PBEsol+D3(BJ) run on ZnSiPAs (Cc) finished: orientationally averaged effective hole mass (harmonic average) = 0.210 m0
r²SCAN+D3(BJ)-ATM run on Cs2CdSeS (Ima2) finished: electron band mass = 0.29 m0
PET-OMat-S (machine-learned potential) run on B3AsPSb (Cm) finished: mean atomic volume = 14.5 Å³ per atom
HSE06+D3(BJ) run on SnVS3Se (P3m1) finished: average DOS within approximately ±0.2 eV of the Fermi level = 0.207 states/eV per atom, electron spin polarization in an energy window around E_F = 35.12 %, largest local magnetic moment (spin contribution) = 1.384 μ_B
r2SCAN meta-GGA run on SrAlGaGe2O8 (P3) finished: highest phonon frequency at q = 0 for the cell used in the calculation = 1056 1/cm
HSE06 hybrid DFT run on Pd2CoAu (P4/mmm) (remark: without LO-TO splitting) finished: highest phonon wavenumber at q = 0 (without LO–TO splitting) = 235 1/cm
DFT (PBEsol) run on WCo8 (I4/mmm) finished: mean atomic volume = 10.8 Å³ per atom
HSE06+D3 run on nickel dioxide (NiO2) (P6_3mc), +0.75% (0001) biaxial strain finished: mean atomic volume = 10.1 Å³ per atom
r2SCAN meta-GGA run on RbBeCl3 (Cmc2_1), uniaxial [001] strain of +0.8% finished: theoretical VBM–CBM gap = 6.05 eV
DFT (PBEsol) run on Zr2InN MAX phase, +2% (11-20) biaxial strain (remark: without LO-TO splitting) finished: highest phonon wavenumber at q = 0 (without LO–TO splitting) = 530 1/cm
DFT (PBEsol) run on Zr2P2O (C2/m) finished: theoretical VBM–CBM gap = 0.00 eV
r2SCAN meta-GGA run on KNaLiVTe4 (I-4) finished: mean atomic volume = 34.6 Å³ per atom
DFT (PBEsol) run on NbRu2RhAl2 (P2/m) finished: average DOS within approximately ±0.4 eV of the Fermi level = 0.251 states/eV per atom, highest phonon frequency at q = 0 for the cell used in the calculation = 340.2 1/cm
r2SCAN meta-GGA run on TiNbZn (Imm2) finished: crystallographic density D_x = 6.971 g/cm^3, ⟨d_NN⟩ = 2.777 Å, lattice constant a = 2.940 Å, lattice parameter b = 3.680 Å, lattice constant c = 9.078 Å, mean distance d_avg of the 12 nearest atoms from the Zn site = 2.856 Å
LAK run on TiRu2RhAl2 (Cmmm) (remark: doubtful: it includes the strain energy of another functional's geometry) finished: E_form = -0.94 eV per atom
DFT-LDA run on Pb2Si3 (R-3m) finished: mean atomic volume = 25.8 Å³ per atom
CAM-B3LYP run on Cd2AsI (I-42d) finished: theoretical minimum direct band gap = 3.783 eV
HISS+SOC run on In2TeSe (Cm), +2% uniaxial strain along [010] finished: theoretical VBM–CBM gap = 1.11 eV
PET-OMat-S (machine-learned potential) run on Mg4Mn4Si3Ge (I4mm), uniaxial [110] strain of +0.5% (remark: not the ground state; without LO-TO splitting) finished: highest phonon wavenumber at q = 0 (without LO–TO splitting) = 358 1/cm
DFT (PBEsol) run on KTl2NbSe4 (I-42m) finished: elastic constant C13 = 9.17 GPa, elastic constant C33 = 32.54 GPa, elastic constant C44 = 2.03 GPa, ν_VRH = 0.388
MACE-MPA-0 (machine-learned potential) run on La2FeMo3C4 (C222) (remark: doubtful: the cell is unstable against strain in DFT) finished: G_H = 21.32 GPa, Young's modulus E in the Hill approximation = 60.43 GPa, ν_VRH = 0.417, longitudinal wave speed c_L in a polycrystal = 4.484 km/s, transverse sound velocity v_t of the polycrystalline aggregate = 1.689 km/s, elastic-constant Debye temperature T_D = 232.0 K
SevenNet-l3i5 (machine-learned potential) run on KCaAs (P4/nmm) finished: elastic constant C44 = 6.69 GPa, ν_VRH = 0.293, longitudinal wave speed c_L in a polycrystal = 3.612 km/s, transverse sound velocity v_t of the polycrystalline aggregate = 1.955 km/s, elastic-constant Debye temperature T_D = 200.8 K
DFT (PBEsol) run on HfTiPd (P4/nmm) finished: mean atomic volume = 17.2 Å³ per atom
vdW-DF-cx run on Au2MgSiS4 (Pmn2_1) (remark: doubtful: it includes the strain energy of another functional's geometry) finished: E_form = -0.59 eV per atom
DFT-LDA run on Mg3NiO4 (Pm-3m) finished: largest local magnetic moment (spin contribution) = 1.089 μ_B
r2SCAN meta-GGA run on MgHg3S2Te2 (R3m), +2% (0001) biaxial strain finished: strain energy = 5.675 meV/atom, average in-plane stress (tensile positive) = 1.479 GPa
HSE06 hybrid DFT run on NiGe (I41/amd) finished: mean atomic volume = 12.7 Å³ per atom [measured: NiGe (Pnma): volume = 13.40 Å³/atom (diffraction)]
AM05 run on MoRu3 (P6_3/mmc) finished: theoretical VBM–CBM gap = 0.00 eV
r2SCAN meta-GGA run on layered perovskite strontium orthotitanate, [001]–[110] shear strain: +1.5% finished: min. optical phonon freq. at Γ (imag. as negative) = 118.3 1/cm, isotropic average of the lattice thermal conductivity tensor at 300 K = 6.375 W/(m K), κ_L perpendicular to c at 300 K = 6.886 W/(m K), lattice thermal conductivity κ_L along c at 300 K = 5.354 W/(m K), mean κ_lat of the monoisotopic crystal at T = 300 K = 6.400 W/(m K) [measured: Sr2TiO4 (I4/mmm): thermal conductivity = 2.9 W/(m K) (film, 200 nm, along c, 295 K, time-domain thermoreflectance)]
Stillinger-Weber (force field) run on cubic mercury telluride (F-43m) finished: mean atomic volume = 33.7 Å³ per atom [measured: volume = 33.85 Å³/atom (diffraction)]
r²SCAN+D3(BJ) run on ZnPS3 (C2/m) finished: E_form = -0.60 eV per atom
PET-OMAD-S (machine-learned potential) run on Hg4SSe2Te (Amm2) finished: E_form = -0.16 eV per atom